compound; space group; case; method; remark; result; experiment
Ba2ZrTiO6; P4mm; -; DFT (PBE); -; formation energy -3.23 eV/atom; -
GdPd2P2; I4/mmm; -; PET-OMat-S (machine-learned potential); -; lowest zone-center optical phonon frequency (negative if imaginary) 61.90 1/cm; -
ZnAl2; P-3m1; -2% (0001) biaxial strain; DFT (r2SCAN); "doubtful: the k-mesh, or the interpolation on it, may be too coarse; without LO-TO splitting"; ω_max(Γ) 290 1/cm; -
rhombohedral Sb; R-3m; at 6 GPa; DFT (PBE); -; cell volume per atom 28.0 Å³ per atom; Sb (R-3m) at ambient pressure: volume 30.21 Å³/atom (299 K, diffraction)
zinc-blende Si0.5Ge0.5; -; shear strain of +1.8% between the [110] and [001] directions; DFT (PBE); without LO-TO splitting; ω_max(Γ) 403 1/cm; Si0.5Ge0.5 (diamond-type random alloy, Fd-3m): highest zone-centre phonon 490 cm⁻¹ (film, 300 K, Raman scattering)
Mo4Cr2CN5; P3m1; -3.6% biaxial strain in the (0001) plane; DFT (PBEsol); -; "density of states within about 0.4 eV of the Fermi energy 0.505 states/eV per atom; total energy per atom referenced to zero strain 55.44 meV atom⁻¹; mean in-plane stress σ∥ (positive = tensile) -28.09 GPa"; -
VSSe; P3m1; -; PBE+D3(BJ); -; formation energy -0.83 eV/atom; -
ZrSSe; -; two-dimensional structure; HSEsol; -; calculated lowest direct bandgap 1.928 eV; -
Ba3SrTa2O9; P6_3/mmc; -2.4% (10-10) biaxial strain; HSE06@PBE; -; calculated lowest direct bandgap 5.588 eV; -
GeBiGaTe4; -; two-dimensional structure; DFT (PBEsol); -; "average nearest-neighbor distance 2.867 Å; distance between the outermost atomic planes 10.66 Å; a-axis lattice constant 4.122 Å; ⟨dNN⟩ (Ga site, 6-fold coordination) 2.858 Å"; -
In2Cr4O9; Pbam; -; PBE+U; -; "a-axis lattice constant 7.616 Å; cell length b 7.790 Å; cell parameter along the c axis 6.274 Å"; -
antiperovskite CdCNi3; -; -; DFT (LDA); -; formation energy -0.03 eV/atom; -
NbSbCl; P3m1; -; optB88-vdW; -; formation energy -0.60 eV/atom; -
CuZnO2; P3m1; -; DFT (PBE); -; formation energy -0.90 eV/atom; -
auricupride (Cu3Au); -; -; PET-OMAD-S (machine-learned potential); -; lowest zone-center optical phonon frequency (negative if imaginary) 116.3 1/cm; -
ordered In0.5Sc0.5N; P3m1; +2% strain along the [1-100] axis, no transverse cell relaxation; rev-vdW-DF2; -; CBM effective mass 0.19 m₀; -